First-principles data

| Formula | Space group | Case | Method | Remark | Static dielectric constant | observed |
|---|---|---|---|---|---|---|
| antifluorite Li2O | - | +3.6% (001) biaxial strain, out-of-plane dimension fixed | DFT-PBEsol | - | 8.6 | unstrained Li2O (Fm-3m): static permittivity = 6 (at 7-15 GHz, before irradiation, microwave cavity perturbation) |
| smithsonite (ZnCO3) | - | - | r2SCAN+D3(BJ)-ATM | - | 9.5 | static permittivity = 9.58 (powder, coaxial line at 900 MHz) |
| HfSiC2 | P3m1 | - | DFT-PBE | doubtful | 16.6 | - |
| HfZr2TiO8 | Cmmm | -3% (001) biaxial strain, out-of-plane dimension fixed | DFT-PBE | - | 51.2 | - |
| TiSiC2 | P3m1 | uniaxial [0001] strain of -0.5% | DFT-PBEsol | doubtful | 23.2 | - |
| w-BN | - | uniaxial [1-100] strain of +1% | DFT (LDA) | - | 6.7 | unstrained BN (cubic): static permittivity = 7.1 (polycrystal, 298 K, hot-pressed compact of crystallites, infrared reflectivity oscillator analysis) |
| Mg2CdZnO4 | P3m1 | +3.6% biaxial strain in the (11-20) plane | DFT-PBE | doubtful | 9.5 | - |
| AlGaO3 | R3c | biaxial ε∥ = -1%, (11-20) plane | DFT-PBEsol | - | 12.3 | - |
| K2HF | P4/mmm | biaxial ε∥ = +3%, (110) plane | DFT (r2SCAN) | - | 8.0 | - |
| Cs4SeS4 | P-43m | - | DFT-PBEsol | - | 13.1 | - |
| SnSiO4 | Cmmm | lattice parameters set to GeSiO4 values | DFT-PBEsol | - | 10.3 | - |
| AgHF2 | R-3m | - | DFT-PBEsol | - | 7.2 | - |